Zn4MgSe5 (space group I-4m2), (001) plane strained biaxially by -4.5% by r2SCAN meta-GGA (remark: without LO-TO splitting) -> highest Γ-point phonon frequency 365 cm-1
BiPt4Mn4Sb3 (space group P-43m) by PET-OMat-S (machine-learned potential) (remark: without LO-TO splitting) -> highest Γ-point phonon frequency 193 cm-1
Sn2Ge3S2Se3 (space group R3m), pressure: 1 GPa by DFT (PBEsol) (remark: without LO-TO splitting) -> highest Γ-point phonon frequency 242 cm-1
BaAgAuF6 (space group C2) by vdW-DF-C09 (remark: without LO-TO splitting) -> highest Γ-point phonon frequency 557 cm-1
RhTa5 (space group P4/mmm), (001) plane strained biaxially by +1% by r2SCAN meta-GGA (remark: without LO-TO splitting) -> highest Γ-point phonon frequency 187 cm-1
CdZn4SSe4 (space group R3m) by PET-OMat-S (machine-learned potential) (remark: without LO-TO splitting) -> highest Γ-point phonon frequency 299 cm-1
Cd2Pb4S3Se3 (space group C2/m) by DFT (PBEsol) (remark: without LO-TO splitting) -> highest Γ-point phonon frequency 212 cm-1
AuAg2Pd6Mg3 (space group C2/m), (001) plane strained biaxially by +0.8% by r2SCAN meta-GGA (remark: without LO-TO splitting) -> highest Γ-point phonon frequency 243 cm-1
In2CuCa (space group Cmcm), pressure: 0.5 GPa by r2SCAN meta-GGA (remark: without LO-TO splitting) -> highest Γ-point phonon frequency 188 cm-1
Zn5S4Se (space group Imm2) by PET-OMat-S (machine-learned potential) (remark: without LO-TO splitting) -> highest Γ-point phonon frequency 320 cm-1
PbCdCu2Te4 (space group I-42m) by MACE-MPA-0 (machine-learned potential) (remark: without LO-TO splitting) -> highest Γ-point phonon frequency 155 cm-1
Pb2SrO2I2 (space group C2/m), (001) plane strained biaxially by +3% by rVV10 (remark: without LO-TO splitting) -> highest Γ-point phonon frequency 378 cm-1
ZrPtPd2 (space group P4/mmm) by DFT-LDA (remark: without LO-TO splitting) -> highest Γ-point phonon frequency 203 cm-1
Ag3Ir2 (space group R-3m) by SevenNet-l3i5 (machine-learned potential) (remark: without LO-TO splitting) -> highest Γ-point phonon frequency 161 cm-1
NaC (space group P-62m) by r2SCAN meta-GGA (remark: without LO-TO splitting) -> highest Γ-point phonon frequency 1921 cm-1; vs measured: NaC (I41/acd): highest zone-centre phonon 1845 cm⁻¹ (powder, Raman)
Li2HfCl6 (space group R-3) by optB88-vdW (remark: without LO-TO splitting) -> highest Γ-point phonon frequency 323 cm-1
TaMo7 (space group Cmmm) by PET-OMAD-S (machine-learned potential) (remark: without LO-TO splitting) -> highest Γ-point phonon frequency 253 cm-1
Fe2Pt5Ni (space group I4/mmm), (001) plane strained biaxially by -1.2% by DFT (PBEsol) (remark: without LO-TO splitting) -> highest Γ-point phonon frequency 238 cm-1
VLaNaO4 (space group P4/nmm), -2.25% [001] uniaxial strain, lateral dimensions fixed by DFT (PBEsol) (remark: not the ground state; doubtful; without LO-TO splitting) -> highest Γ-point phonon frequency 903 cm-1
CaMoN2 (space group P63/mmc) by PBEsol+U (remark: without LO-TO splitting) -> highest Γ-point phonon frequency 753 cm-1
ScBaSiF (space group P4/nmm), (100) plane strained biaxially by -0.75% by MACE-MPA-0 (machine-learned potential) (remark: without LO-TO splitting) -> highest Γ-point phonon frequency 295 cm-1
NbSnPtS6 (space group P3m1) by r2SCAN+D3(BJ) (remark: without LO-TO splitting) -> highest Γ-point phonon frequency 384 cm-1
Zn2Ag2Eu (space group I4/mmm) by SevenNet-l3i5 (machine-learned potential) (remark: without LO-TO splitting) -> highest Γ-point phonon frequency 175 cm-1
AlRhRuHf (space group F-43m) by PET-OMAD-S (machine-learned potential) (remark: without LO-TO splitting) -> highest Γ-point phonon frequency 286 cm-1